Compound; Space group; Case; experiment; Functional; Remark; Result
BAlAsBi; R3m; -; -; WC; doubtful: the gap is so narrow that the bands may be inverted; effective mass of electrons 0.03 m₀
Al3As2Sb; Imm2; +0.8% axial strain in the [100] direction; -; PET-MAD-S 1.6+D3(BJ) (machine-learned potential); without LO-TO splitting; ω_max(Γ) 354 cm⁻¹
Pb2ZrTiO6; P4mm; at 2.5 gigapascals; -; r2SCAN meta-GGA; -; atomic volume 13.4 Å³/atom
Sn5S2Se3; R-3m; -; -; DFT (PBE); -; "a-axis lattice constant 4.226 Å; c-axis length 51.67 Å; density ρ 5.577 g/cc; mean distance to the closest neighbouring atom 2.971 Å; shortest Se nearest-neighbour distance 3.018 Å; first-shell Se bond distance (max.) 3.020 Å"
NbW2MoSi8; P2/m; -; -; DFT-LDA; -; DOS within ~0.4 eV of EF 0.213 states/eV per atom
Mn4SeTe3; P4mm; -0.5% (001) biaxial strain; -; DFT-LDA; -; largest single-site spin moment (m_max) 3.355 μB
Ta2Ga; P6_3/mmc; -; -; MACE-MPA-0 (machine-learned potential); -; E_f -0.13 eV atom⁻¹
In2GaP2Sb; I4mm; on the lattice of In2GaAs2Sb; -; r²SCAN+SOC; -; DOS within ~0.2 eV of EF 0.549 states/eV per atom
Eu2GeS4; P21; -; -; PBE+U; -; largest single-site spin moment (m_max) 6.740 μB
Na4CrNi3O8; R-3m; -; -; PBE+U; -; total magnetic moment per atom 0.38 Bohr magnetons per atom
Cs2YAsSe; P-6m2; +2.4% axial strain in the [11-20] direction; -; PET-OMat-S (machine-learned potential); doubtful: it relaxed to a cell whose proportions differ from the given one's by over 8%; "E_strain 0.126 meV per atom; applied uniaxial stress (σ > 0 for tension) 0.031 GPa"
In5BN6; P31m; -; -; r2SCAN meta-GGA; -; "density ρ 6.860 g/cc; mean distance to the closest neighbouring atom 1.914 Å; a-axis lattice constant 5.867 Å; c-axis length 5.432 Å; average B-site bond length (4 nearest neighbors) 1.636 Å"
PtPdSi2; Pmn2_1; +1.6% axial strain in the [100] direction; -; PET-MAD-S 1.6 (machine-learned potential); -; atomic volume 15.0 Å³/atom
Pt2Al9; P2_1/c; -; -; PET-OMat-S (machine-learned potential); -; E_f -0.48 eV atom⁻¹
Cu; Fd-3m; -; Cu (Fm-3m): volume = 11.83 Å³/atom (diffraction); PET-OMat-S (machine-learned potential); -; atomic volume 12.5 Å³/atom
Ta2CoNiSi2; R3m; [11-20], [1-100] shear strain component = +3.38%; -; PET-OMat-S (machine-learned potential); -; "E_strain 5.064 meV per atom; stress in shear 3.168 GPa"
ReSnS2Te2; P-6m2; -; -; DFT (PBE); -; total magnetic moment per atom 0.00 Bohr magnetons per atom
Sc2InGaO6; R3; -3% axial strain in the [0001] direction; -; r2SCAN meta-GGA; -; calculated minimum direct band gap 3.909 eV
VMoTe4; P-6m2; -; -; DFT (PBE); -; "DOS within ~0.2 eV of EF 0.198 states/eV per atom; spin polarization around the Fermi energy -32.28 %; largest single-site spin moment (m_max) 1.279 μB"
CeOS; F-43m; -; -; DFT (PBEsol); -; calculated minimum direct band gap 1.187 eV
anatase-type ZrO2; I4_1/amd; -; ZrO2 (P21/c): volume = 11.88 Å³/atom (diffraction); SevenNet-0+D3(BJ) (machine-learned potential); -; atomic volume 14.7 Å³/atom
ZrSi; F-43m; -; ZrSi (Cmcm): volume = 17.49 Å³/atom (diffraction); PBE+D2; -; atomic volume 27.0 Å³/atom
GeSi2; P-3m1; -1% (0001) biaxial strain; -; r2SCAN meta-GGA; -; atomic volume 20.7 Å³/atom
bcc Pt; -; -; Pt (Fm-3m): volume = 15.09 Å³/atom (diffraction); CHGNet 0.3.0 (machine-learned potential); -; atomic volume 16.0 Å³/atom